First-principles data

crystal  symmetry  system  method  result  measured
C40 TaSi2  P6422  +3% uniaxial strain along [1-100]  r2SCAN meta-GGA  lattice parameter a 4.885 angstrom; length of lattice vector c 6.528 angstrom; density ρ 8.910 g/cm^3; average nearest-neighbor distance 2.566 angstrom; shortest Ta–neighbor distance in the first coordination shell 2.599 angstrom; maximum distance from Ta to its first-shell neighbors 2.925 angstrom  unstrained TaSi2 (hexagonal, P6222): a = 4.78, c = 6.564 Å, density 9.14 g/cm³ (theoretical density)
TiZrBa2O6  P4/mmm, No. 123  -  DFT (PBEsol)  lattice parameter a 4.100 angstrom; length of lattice vector c 8.130 angstrom; density ρ 6.195 g/cm^3; average nearest-neighbor distance 2.172 angstrom; shortest Ba–neighbor distance in the first coordination shell 2.827 angstrom; maximum distance from Ba to its first-shell neighbors 2.947 angstrom  -
PrRu3B2  P6/mmm  -2% biaxial strain in the (0001) plane  DFT (PBEsol)  lattice parameter a 5.367 angstrom; length of lattice vector c 3.000 angstrom; density ρ 10.33 g/cm^3; average nearest-neighbor distance 2.297 angstrom; shortest Ru–neighbor distance in the first coordination shell 2.157 angstrom; maximum distance from Ru to its first-shell neighbors 2.157 angstrom  unstrained PrRu3B2 (P6/mmm): a = 5.532, c = 3.015 Å (diffraction)
pyrite-type AuSb2  -  -  DFT (PBE)  lattice parameter a 6.782 angstrom; density ρ 9.378 g/cm^3; average nearest-neighbor distance 2.814 angstrom  a = 6.66 Å (cP12), density 9.98 g/cm³ (aurostibite, synthetic)